Computed values

At the rev-vdW-DF2 level, LiYI₄ (No. 12) shows a volume of 37 Å³/atom. At the EAM (force field) level, ZrCoNi (No. 63) shows a volume of 14 Å³/atom. At the GGA-PBEsol level, SrCaMn₈As₄ (No. 10) (remark: doubtful) shows a volume of 15 Å³/atom. At the SevenNet-l3i5 (machine-learned potential) level, Si₂SO₃ (No. 1) (P1-ordered, unlike-pair fraction 42%) shows a volume of 17 Å³/atom. At the HSE06 hybrid DFT level, Ta4Ir5P5 (I-4) (at 4 GPa) shows a volume of 17 Å³/atom. According to SCAN+rVV10, MgTaPtAu (P4mm) has a volume of 16 Å³/atom. According to GFN1-xTB (tight binding), NbPt₃S₈ (No. 164) ((0001) plane strained biaxially by +3.6%) (remark: doubtful: it relaxed to a cell whose proportions differ from the given one's by over 8%) has a volume of 17 Å³/atom. According to r2SCAN meta-GGA, Fe₃Sn (No. 194) has a volume of 14 Å³/atom. When it is measured, the volume is 13.98 Å³/atom (diffraction). According to r2SCAN meta-GGA, NaHgPbSb (No. 216) has a volume of 28 Å³/atom. At the r2SCAN meta-GGA level, IrPtNi₃Al₅ (No. 99) shows a volume of 13 Å³/atom. According to GGA-PBEsol, Ge₂CdBi₂ (No. 139) has a volume of 25 Å³/atom. At the GGA-PBEsol level, LaLu₂TaO₇ (No. 63) ((001) plane strained biaxially by +0.75%) shows a volume of 13 Å³/atom. According to optPBE-vdW, Rh₅Ni (No. 164) has a volume of 14 Å³/atom. According to MACE-MPA-0 (machine-learned potential), MnFe3Si4 (R3) (+1.6% biaxial strain in the (0001) plane) has a volume of 11 Å³/atom. At the PET-MAD-S 1.6+D3(BJ) (machine-learned potential) level, Hg2Zn5S7 (I-4m2) (-3% biaxial strain in the (001) plane) shows a volume of 20 Å³/atom. According to EAM (force field), TiW₂TaCo₈ (No. 156) has a volume of 13 Å³/atom. According to r2SCAN meta-GGA, WTi₂VO₈ (No. 10) has a volume of 11 Å³/atom. At the r2SCAN meta-GGA level, Cu₄AgGa (No. 65) shows a volume of 13 Å³/atom. According to PET-OMat-S+D3(BJ) (machine-learned potential), CaSn₂O₅ (No. 15) has a volume of 14 Å³/atom. At the r2SCAN meta-GGA level, Ag₇In (No. 225) shows a volume of 18 Å³/atom. According to r2SCAN meta-GGA, CaCoF₅ (No. 12) ((001) plane strained biaxially by -2%) has a volume of 14 Å³/atom. At the r2SCAN meta-GGA level, Mg₈Ag₆AlIn (No. 139) shows a volume of 19 Å³/atom. At the GGA-PBEsol level, In₂GaPAs₂ (No. 6) shows a volume of 25 Å³/atom. According to HSE06 hybrid DFT, Na₂O (disodium oxide) (No. 186) has a volume of 14 Å³/atom. In experiments on Na2O (Fm-3m), the volume is 14.25 Å³/atom (diffraction).